According to HSE, orthorhombic CdMgTe2 (Pmc21, #26) has a calculated widest band gap in the vicinity of the Fermi level of 2.357 eV and a calculated energy separation between the highest filled and lowest empty states of 2.357 eV. At the HSE level, triclinic Ba2PN3 (P-1, #2) shows a calculated widest band gap in the vicinity of the Fermi level of 2.933 eV and a calculated energy separation between the highest filled and lowest empty states of 2.933 eV. According to PBEsol+D3, a neutral Ca vacancy (6-fold site) in Ca2Zn2As3 (P-1) (28-atom cell) has a calculated widest band gap in the vicinity of the Fermi level of 0.353 eV and a calculated energy separation between the highest filled and lowest empty states of 0.000 eV. According to r2SCAN+rVV10, a substitutional carbon impurity at the phosphorus site (C_P) in monoclinic Hg2PCl2 (C2/m, #12) (1/6 substitution) has a calculated widest band gap in the vicinity of the Fermi level of 1.994 eV and a calculated energy separation between the highest filled and lowest empty states of 0.000 eV. According to r2SCAN0, zircon (ZrSiO4) has a calculated widest band gap in the vicinity of the Fermi level of 7.714 eV and a calculated energy separation between the highest filled and lowest empty states of 7.714 eV. Experiment gives it a band gap of 6.5 eV (body-centred tetragonal, approximate). According to HSE, a substitutional ruthenium impurity at the hafnium site (Ru_Hf) in 1T-HfSe2 (P-3m1, #164) (x_Ru = 11.1%) (remark: doubtful: the run may have ended in a false, metastable or unconverged electronic or spin state) has a calculated widest band gap in the vicinity of the Fermi level of 0.453 eV and a calculated energy separation between the highest filled and lowest empty states of 0.000 eV. Measurements on undoped HfSe2 (P-3m1) find a band gap of 1.1 eV. According to DD-PBE0, Ga3AlP4 (I212121) has a calculated widest band gap in the vicinity of the Fermi level of 2.165 eV and a calculated energy separation between the highest filled and lowest empty states of 2.165 eV. According to HSE, orthorhombic Sc2Ba2O5 (Pbam, #55) has a calculated widest band gap in the vicinity of the Fermi level of 4.183 eV and a calculated energy separation between the highest filled and lowest empty states of 4.183 eV. At the HSE level, a substitutional gold impurity at the germanium site (Au_Ge) in pyrochlore In2Ge2O7 (1/8 substitution) shows a calculated widest band gap in the vicinity of the Fermi level of 1.980 eV, a calculated energy separation between the highest filled and lowest empty states of 1.980 eV, a total magnetization of the cell of 1 Bohr magnetons and a maximum local spin moment of 0.369 Bohr magnetons. Experiment gives undoped In2Ge2O7 (C2/m) a band gap of 4.43 eV. At the HSE level, neutral lithium at an interstitial site (Li_i) in rhombohedral YSr2AsO6 (R-3, #148) (supercell size: 30 atoms) shows a calculated widest band gap in the vicinity of the Fermi level of 3.394 eV, a calculated energy separation between the highest filled and lowest empty states of 1.008 eV, a total magnetization of the cell of 1 Bohr magnetons and a maximum local spin moment of 0.236 Bohr magnetons. At the DSH level, a neutral native nitrogen interstitial (N_i) in monoclinic AlGa2In2N5 (Cm, #8) (supercell size: 30 atoms) (remark: doubtful) shows a calculated widest band gap in the vicinity of the Fermi level of 0.771 eV. According to HSE, a sheet of Bi2OS2 has a calculated widest band gap in the vicinity of the Fermi level of 2.785 eV and a calculated energy separation between the highest filled and lowest empty states of 2.785 eV. At the r2SCAN+D4 level, Br substituting for S (site 3 of 5) in Mg4Zn4S5Te3 (P3m1) (1 in 15) (remark: doubtful) shows a calculated widest band gap in the vicinity of the Fermi level of 0.681 eV. According to B3LYP, rhombohedral Al5P3AsSb (R3m, #160) has a calculated widest band gap in the vicinity of the Fermi level of 1.538 eV and a calculated energy separation between the highest filled and lowest empty states of 1.538 eV. At the rev-vdW-DF2 level, B-Ta2O5 shows a calculated widest band gap in the vicinity of the Fermi level of 3.264 eV and a calculated energy separation between the highest filled and lowest empty states of 3.264 eV. Experimentally, Ta2O5 (phase not stated) has a band gap of 4.0 eV (n-type). At the r2SCAN0 level, a substitutional palladium impurity at the zinc site (Pd_Zn) in monoclinic WZnO4 (1/4 substitution) shows a calculated widest band gap in the vicinity of the Fermi level of 3.841 eV, a calculated energy separation between the highest filled and lowest empty states of 3.841 eV, a total magnetization of the cell of 2 Bohr magnetons and a maximum local spin moment of 1.476 Bohr magnetons.